DFT results

BiTe2 (bismuth telluride) in P-3m1, #164 | rev-vdW-DF2 | E_form: -0.09 eV/atom
Cs2BrCl5 in P2_1/m, #11 | r2SCAN+rVV10 | shear modulus G: 4 GPa | E: 11 GPa
AgRh2Ir3Sb4Te2Se6 in P3 | r2SCAN+rVV10 | bulk elastic modulus: 121 GPa
AgP2 (silver phosphide) in P2_1/c, #14, temperature: 300 | Boltzmann equation in r2SCAN | average lattice thermal conductivity at 300 K from the Boltzmann transport equation with r2SCAN: 1.23 W m-1 K-1 | smallest eigenvalue of the κ_L tensor at 300 K (r2SCAN-BTE): 0.97 W m-1 K-1 | κ_L,max/κ_L,min at 300 K (r2SCAN, BTE): 1.64 | r2SCAN BTE mode-averaged phonon linewidth normalized by frequency at 300 K: 3.10 % | wave-like tunneling fraction of the lattice thermal conductivity at 300 K from the Boltzmann transport equation with r2SCAN: 10.00 %; vs experimental value: thermal conductivity 1.2 W/(m K) (polycrystal, 295 K, less the electrons' part, lattice part of the measured thermal conductivity)
NaLa3O4 (sodium lanthanum oxide) in Pm-3m, #221 | DFT (r2SCAN) | bulk elastic modulus: 124 GPa
Sr2PdO3 (strontium palladium oxide) in Immm, #71 | DFT (r2SCAN) | mass density: 6.05 g/cm3 | decomposition energy (negative if stable): -39 meV per atom | cohesive energy per atom: 4.97 eV/atom; vs experimental value: density 6.06 g/cm³ (X-ray density, X-ray powder diffraction)
K4BC7SCl in P3m1, #156 | hybrid DFT (HSE06) | computed E_g (direct): 0.78 eV | mass density: 1.79 g/cm3 | decomposition energy (negative if stable): 55 meV per atom
LiMgAlF6 (lithium magnesium aluminum fluoride) in P4_2nm, #102, temperature: 300 | DFT (r2SCAN) | κ_L,c(300 K) from DFT (r2SCAN) + phonon BTE: 6.82 W m-1 K-1
La3Ti2Ge2Si2N11 in Pba2, #32 | HSE06, on the structure from r2SCAN, of the electrons alone, at long wavelengths | HSE06 birefringence: 0.026 | HSE06 refractive index: 2.359
CoSb3 in Im-3 | DFT (r2SCAN) | shear modulus G: 66 GPa | E: 160 GPa; vs experimental value: shear modulus 61 GPa (skutterudite, 298 K, 99% dense), Young's modulus 136 GPa (skutterudite, 298 K, 99% dense)
WRe2C2 (tungsten rhenium carbide) in P6_3/mmc, #194 | DFT (r2SCAN) | bulk elastic modulus: 416 GPa
Ca2Pd3O8 (calcium palladium oxide) in C2/m, #12, NSP calculation | r2SCAN+rVV10 | mass density: 5.34 g/cm3 | cohesive energy per atom: 4.58 eV/atom
intermetallic TaMo in Imma, #74 | DFT (r2SCAN) | net magnetic moment μ: 0.00 μ_B/atom
TaIrB2 (tantalum iridium boride) in P-6m2, #187, (11-22) slab | DFT-PBEsol | γ_surf: 1.90 J/m2
intermetallic Ca5Sm2Rh in C2/m, #12 | DFT (r2SCAN) | hyperbolic bandwidth: 0.00 eV | chroma √(a*² + b*²): 9 | CIELAB lightness: 78 | a* value: 2 | yellowness (b*): 8 | lowest plasma energy E_p over electric-field directions: 1.95 eV
Ta3Si2 (tantalum silicide) in P4/mbm, #127 | r2SCAN+rVV10 | intermediate-to-maximum principal plasma frequency ratio: 1 | solar absorptance of a flat surface: 42 % | T_vis (daylight, 10 nm thick film): 22 % | −ε_1/ε_2 at 633 nm: 0.03 | reflectance (633 nm): 56 % | variation of reflectance R with polarisation at 633 nm: 0 points